Computed values

Formula; Symmetry; Method; Calculated energy band gap [eV]; measured
RhTeCl; C2/m; HSE; 1.6; band gap 0.7 eV (295 K, transmission EELS excitation onset)
Rb₂HfI₄Br₂; I4/mmm; HSE; 3.1; -
HgSbF₃; R3m; rev-vdW-DF2; 2.8; -
K₄OBr₂; C2/m; r2SCAN+rVV10; 1.8; -
Mg7Si3O13; P-43n; r2SCAN+rVV10; 4.3; -
chalcopyrite BeSiN2; I-42d; r²SCAN; 4.2; -
NaPbLaSe₃; Cmcm; HSE; 1.7; -
scheelite LuVO₄; -; r2SCAN+rVV10; 2.9; LuVO4 (I41/amd): band gap 3.79 eV (normal-incidence reflectance maximum)
RbAlF₄; P4/mmm; HSE; 9.5; -
LiOCN; R3m; r²SCAN; 5.4; -
Sb₂S₃; P2₁/m; r²SCAN; 1.1; Sb2S3 (stibnite, Pnma): band gap 1.72 eV
MgIrSn; P4/nmm; r²SCAN; 0.0; -
SbF3; C2; HSE06+D3; 5.8; SbF3 (Ama2): optical gap 4.3 eV (UV-vis-NIR absorption edge)
Ta₅Mo₂B₄C₄; Immm; GGA-PBEsol; 0.0; -
K₂SeBr₆; Fm3̄m; HSE; 2.5; -
K₂LaO₂; P3̄m1; GGA-PBE; 0.0; -
PdTe₄Se₃; R3̄m; r2SCAN+rVV10; 0.0; -
LiIBr₂; P4₂/m; HSE; 2.6; -
HBO₂; P2₁; HSE; 9.2; -
Ca3WO6; R3; G0W0 with spin-orbit coupling; 5.6; Ca3WO6 (P21/c): band gap 3.6 eV (powder, diffuse reflectance)
Cs₂SnICl₃; Aem2; DD-r2SCANH with spin-orbit coupling; 2.8; -
Li2CaSnS4; I-42m; HSE; 3.5; -
KAlS₂; Pna2₁; r²SCAN; 4.3; -
MgSbSe2I; C2/m; DD-r2SCANH with spin-orbit coupling; 2.0; -